Simulation summary

According to GFN1-xTB (tight binding), AlIn2Ga3N6 [Cm] (+0.5% uniaxial strain along [100]) has a V/N of 14.2 Å³ per atom. According to rev-vdW-DF2, GeBi3SbSe7 [P3m1] has a V/N of 28.1 Å³ per atom. According to r²SCAN, HfTiS4 [I-4m2] has a V/N of 21.8 Å³ per atom. Experiment gives SeO2 (P42/mbc) a volume of 14.65 Å³/atom (173 K, diffraction). According to PBE+D3(BJ), SeO2 [Pmc2_1] has a V/N of 14.7 Å³ per atom. At the GGA-PBE level, InAgSe [P4/mmm] shows a V/N of 28.9 Å³ per atom. Measurements on unstrained Ti2Sn (P63/mmc) find a volume of 17.81 Å³/atom (diffraction). According to GGA-PBEsol, Ti2Sn [P63/mmc] (-1% biaxial strain in the (0001) plane) has a V/N of 17.4 Å³ per atom. According to GGA-PBEsol, SrY2CoO5 [Immm] (+2.4% biaxial strain in the (001) plane) has a V/N of 13.2 Å³ per atom. At the MACE-MPA-0 (machine-learned potential) level, CuInI4 [R-3m] shows a V/N of 38.0 Å³ per atom. According to SevenNet-l3i5 (machine-learned potential), SnGe4Si [Imm2] (-1% biaxial strain parallel to (001)) has a V/N of 24.6 Å³ per atom. According to PET-MAD-S 1.6 (machine-learned potential), GeSi2C2Sn [P3m1] has a V/N of 15.4 Å³ per atom. According to GGA-PBE, Ga2NTe [R-3m] has a V/N of 17.7 Å³ per atom. At the PET-OMat-S (machine-learned potential) level, Pb7S4Se3 [R-3m] (ordering with R-3m symmetry, 43% of pairs unlike) shows a V/N of 28.3 Å³ per atom. According to PET-OMat-S (machine-learned potential), InAl2B2N5 [R3m] has a V/N of 9.7 Å³ per atom. Experiment gives unstrained TiO2 (P42/mnm) a volume of 10.39 Å³/atom (diffraction). According to SevenNet-l3i5+D3(BJ) (machine-learned potential), TiO2-II (under uniaxial strain of -0.5% in the [001] direction) has a V/N of 10.3 Å³ per atom. According to SevenNet-0 (machine-learned potential), Pt2Ni2GeSi3 [Pm] (-1.6% biaxial strain parallel to (001)) has a V/N of 14.0 Å³ per atom. According to LDA, Sb4S3Se3 [P2/m] has a V/N of 25.0 Å³ per atom. At the LAK level, γ′-Ni3Al [Pm-3m] shows a V/N of 11.5 Å³ per atom. Experiment gives NiFe (P4/mmm) a volume of 11.49 Å³/atom (diffraction). According to GGA-PBEsol, L10 NiFe [P4/mmm] has a V/N of 10.9 Å³ per atom. According to MACE-MPA-0 (machine-learned potential), CuIn2Al3O8 [Cm] has a V/N of 11.4 Å³ per atom. According to MACE-MPA-0 (machine-learned potential), GaAlO3 [R3c] (under uniaxial strain of +2.4% in the [0001] direction) has a V/N of 9.4 Å³ per atom. As measured, LuBi2O4Cl (P4/mmm) has a volume of 16.18 Å³/atom (diffraction). According to GGA-PBE, LuBi2O4Cl [P4/mmm] has a V/N of 17.0 Å³ per atom. At the PBE+D3(BJ) level, GaBNP [P-6m2] (-2.4% biaxial strain parallel to (0001)) shows a V/N of 14.2 Å³ per atom. According to MACE-MPA-0 (machine-learned potential), LaYNb2O8 [C2] has a V/N of 13.6 Å³ per atom. According to PET-OMat-S+D3(BJ) (machine-learned potential), AlTaCl8 [P2] has a V/N of 28.1 Å³ per atom. At the GGA-PBEsol level, antiperovskite Co3GaN shows a V/N of 10.1 Å³ per atom. At the WC level, GaBN2 [R3m] shows a V/N of 8.8 Å³ per atom. Experimentally, unstrained Li7Pb2 (P-3m1) has a volume of 18.66 Å³/atom (diffraction). At the GGA-PBE level, Li7Pb2 [Cmmm] (under uniaxial strain of +1.5% in the [100] direction) shows a V/N of 18.8 Å³ per atom. According to PET-OMAD-S+D3(BJ) (machine-learned potential), HfZrCl8 [P2] (+1.5% biaxial strain in the (001) plane) has a V/N of 26.1 Å³ per atom. At the PET-OMAD-S+D3(BJ) (machine-learned potential) level, GaAlN2 [P3m1] (ordering with P3m1 symmetry, 17% of pairs unlike) shows a V/N of 10.7 Å³ per atom. As measured, NbSe2 (P63/mmc) at ambient pressure has a volume of 21.44 Å³/atom (diffraction). At the PBE+D3(BJ) level, NbSe2 [P63/mmc] (at 3 GPa) shows a V/N of 19.6 Å³ per atom. At the GGA-PBE level, Ge3Sn3Si2 [Cm] (under 1.5 GPa) shows a V/N of 28.1 Å³ per atom. At the GGA-PBEsol level, Si3As4 [Fd-3m] shows a V/N of 19.7 Å³ per atom.